{"formula": "LiFeTi2O6", "sg": "R3", "xc": "r²SCAN+rVV10", "remark": "not the ground state", "effective mass of electrons [m_e]": 3.36}
{"formula": "Ca2OS", "sg": "R-3m", "xc": "HSE06 hybrid DFT", "theoretical smallest direct gap [eV]": 4.125}
{"formula": "high-temperature Ru2Ge3", "expt.": "a = 5.67, c = 9.184 Å (diffraction); Ru2Ge3 (orthorhombic, Pbcn): density = 9.23 g/cm³", "xc": "HSE06 hybrid DFT", "a-axis lattice constant [Å]": 5.707, "lattice constant c [Å]": 9.228, "calculated density [g/cm3]": 9.283, "average nearest-neighbor distance [Å]": 2.400, "shortest center-to-vertex distance in the Ge coordination polyhedron [Å]": 2.375, "maximum first-shell bond length around germanium [Å]": 2.583}
{"formula": "ordered Cs0.5Rb0.5GeF3", "sg": "Pm, no. 6", "xc": "evGW@r²SCAN", "theoretical E_gap [eV]": 7.30}
{"formula": "BaSnS2", "sg": "Pm", "expt.": "BaSnS2 (P21/c): volume = 28.57 Å³/atom (diffraction)", "xc": "r2SCAN meta-GGA", "volume per atom [Å³ per atom]": 28.5}
{"formula": "Ni8Li3Cu", "sg": "P-3m1, no. 164", "xc": "r2SCAN meta-GGA", "ΔHf [eV/atom]": 0.04}
{"formula": "ZnSiO3", "sg": "Amm2", "xc": "MN12-L", "remark": "doubtful", "reciprocal of the direction-averaged inverse hole effective mass [m_e]": 2.085}
{"formula": "ordered Zn0.25Cd0.75P2", "sg": "P1, no. 1", "xc": "HSE06 hybrid DFT", "remark": "doubtful: it includes the strain energy of another functional's geometry", "mixing energy relative to CdP2 and ZnP2 in the Pna21 structure [meV atom⁻¹]": 9.633}
{"formula": "IrPtCu2Al4", "sg": "Cmm2, no. 35", "xc": "r²SCAN+SOC", "theoretical E_gap [eV]": 0.00}
{"formula": "Cd4Se3O", "sg": "Cm, no. 8", "xc": "DFT (PBEsol)", "aggregate shear-wave velocity VS [km/s]": 1.389, "elastic Debye temperature θD [K]": 160.5}
{"formula": "LaSCl (lanthanum sulfide chloride)", "sg": "Pnma, no. 62", "xc": "SevenNet-l3i5 (machine-learned potential)", "ΔHf [eV/atom]": -2.28}
{"formula": "Hf2ZrS2Se4", "sg": "C2/m", "case": "-2% biaxial strain in the (001) plane", "xc": "r²SCAN+D3(BJ)", "strain energy [meV atom⁻¹]": 5.116, "average in-plane stress (tensile positive) [GPa]": -1.751}
{"formula": "Be3Hg5S6Se2", "sg": "P3m1, no. 156", "xc": "M06-SX", "theoretical smallest direct gap [eV]": 0.454}
{"formula": "K2LiSb", "sg": "F-43m", "xc": "r2SCAN meta-GGA", "effective mass of electrons [m_e]": 0.18}
{"formula": "TiVN", "sg": "P3m1, no. 156", "xc": "HSE06 hybrid DFT", "elastic Debye temperature θD [K]": 686.8}
{"formula": "ordered Sr0.5Ca0.5", "sg": "R-3m, no. 166", "case": "keeping the BaCa lattice", "xc": "SOGGA11", "average DOS within approximately ±0.2 eV of the Fermi level [states/eV per atom]": 1.423, "average electron speed at the Fermi level [10⁵ m/s]": 4.436, "free-carrier plasma energy averaged over all directions [eV]": 4.177, "basal-plane Drude plasma energy ħω_p [eV]": 4.191, "intraband plasma energy for polarisation parallel to the c axis [eV]": 4.151, "ρ × λ (directional average) [10⁻¹⁶ Ω m²]": 15.27}
{"formula": "ScZrSi2P2", "sg": "P4mm, no. 99", "xc": "PET-MAD-S 1.6 (machine-learned potential)", "modulus of rigidity (Hill average) [GPa]": 48.12, "Young's modulus (Voigt–Reuss–Hill average) [GPa]": 125.3, "elastic stiffness c11 [GPa]": 227.5, "elastic stiffness c12 [GPa]": 70.92, "elastic stiffness c13 [GPa]": 64.24, "elastic stiffness c33 [GPa]": 132.4}
{"formula": "MgTa2O6", "sg": "P42/mnm", "case": "+3% biaxial strain in the (001) plane, other dimensions held", "xc": "r2SCAN meta-GGA", "remark": "without LO-TO splitting", "highest optical phonon frequency at Γ [1/cm]": 838}
{"formula": "HfTiMoPt", "sg": "P4mm, no. 99", "xc": "optB88-vdW", "average DOS within approximately ±0.2 eV of the Fermi level [states/eV per atom]": 0.695, "average electron speed at the Fermi level [10⁵ m/s]": 3.507}
{"formula": "Pb3MgS3Se", "sg": "R3m, no. 160", "xc": "HISS", "theoretical smallest direct gap [eV]": 1.321}
{"formula": "SnGeSiO6", "sg": "P312, no. 149", "case": "-1.5% equibiaxial strain in (0001)", "xc": "DD-r²SCANH", "theoretical E_gap [eV]": 5.94}
{"formula": "MgSnZn2O4", "sg": "Pmm2", "xc": "rVV10", "lowest zone-center optical phonon frequency (negative if imaginary) [1/cm]": 85.15}
{"formula": "LaAu2Sn2", "sg": "I4/mmm, no. 139", "case": "keeping the LaAu2Ge2 lattice", "xc": "r2SCAN meta-GGA", "average DOS within approximately ±0.2 eV of the Fermi level [states/eV per atom]": 0.270}
{"formula": "PtSiP2", "sg": "P-4m2, no. 115", "xc": "PET-OMat-S (machine-learned potential)", "ΔHf [eV/atom]": -0.34}